At the rev-vdW-DF2 level, PbGe₅C₂ (space group #156) shows a formation enthalpy of 0.43 eV per atom.
According to WC, HgAuAlO4 (space group R3m) (remark: doubtful: it includes the strain energy of another functional's geometry) has a formation enthalpy of -1.06 eV per atom.
According to PET-OMAD-S+D3(BJ) (machine-learned potential), In4Ga3As7 (space group R3m) (R3m order with 43% unlike pairs) has a formation enthalpy of -0.16 eV per atom.
At the PBE level, TaNbN2 (space group P4/mmm) shows a formation enthalpy of -0.90 eV per atom.
According to PBE, Li5AgCl6 (space group C2/m) (remark: doubtful: it includes the strain energy of another functional's geometry) has a formation enthalpy of -1.59 eV per atom.
According to r2SCAN, ZrPt₃Si₃Ge (space group #6) (remark: doubtful: it includes the strain energy of another functional's geometry) has a formation enthalpy of -0.54 eV per atom.
At the PBEsol level, Mn₃Cd₃O₈ (space group #12) shows a formation enthalpy of -1.45 eV per atom.
According to PBE, Hf₉Mn₆CoIn₁₄ (space group #225) has a formation enthalpy of -0.08 eV per atom.
According to LDA, W3MoSe8 (space group P-6m2) (remark: doubtful: it includes the strain energy of another functional's geometry) has a formation enthalpy of -0.62 eV per atom.
At the PET-MAD-S 1.6 (machine-learned potential) level, gallium(II) sulfide (space group #225) (remark: doubtful: it includes the strain energy of another functional's geometry) shows a formation enthalpy of -0.47 eV per atom. As measured, GaS (P63/mmc) has a formation enthalpy of -210 kJ/mol (298 K, thermochemical tables).
According to r2SCAN, CsKPb₂Cl₆ (space group #123) (remark: doubtful: it includes the strain energy of another functional's geometry) has a formation enthalpy of -1.71 eV per atom.
According to r²SCAN+D3(BJ), WSeTe (space group P-6m2) has a formation enthalpy of -0.32 eV per atom.
At the PBEsol level, SrCaAsI (space group Pmm2) shows a formation enthalpy of -1.15 eV per atom.
At the MS2 level, Ge₇C (space group #38) (remark: doubtful: it includes the strain energy of another functional's geometry) shows a formation enthalpy of 0.41 eV per atom.
According to MACE-MPA-0 (machine-learned potential), BaSrInBiSe₆ (space group #216) has a formation enthalpy of -0.73 eV per atom.
According to LDA, Co₂SSe (space group #156) has a formation enthalpy of -0.28 eV per atom.
According to PW91, NaScSn2O6 (space group I-42m) (remark: doubtful: it includes the strain energy of another functional's geometry) has a formation enthalpy of -1.92 eV per atom.
According to PBEsol, IrCuAl (space group #216) has a formation enthalpy of 0.06 eV per atom.
According to PBEsol, Al₃P₂Sb (space group #156) has a formation enthalpy of -0.35 eV per atom.
According to PBE, KBiRu₂O₆ (space group #123) (remark: doubtful: it includes the strain energy of another functional's geometry) has a formation enthalpy of -1.05 eV per atom.
According to PBE+D3(BJ), magnesium tin nitride (space group #156) has a formation enthalpy of -0.44 eV per atom.
At the vdW-DF level, Ni4CuAl5 (space group P4/m) shows a formation enthalpy of -0.56 eV per atom.
At the SevenNet-l3i5 (machine-learned potential) level, InGa₂AlS₆ (space group #146) shows a formation enthalpy of -0.61 eV per atom.
At the LAK level, BiSbS₂ (space group #156) (remark: doubtful: it includes the strain energy of another functional's geometry) shows a formation enthalpy of -0.18 eV per atom.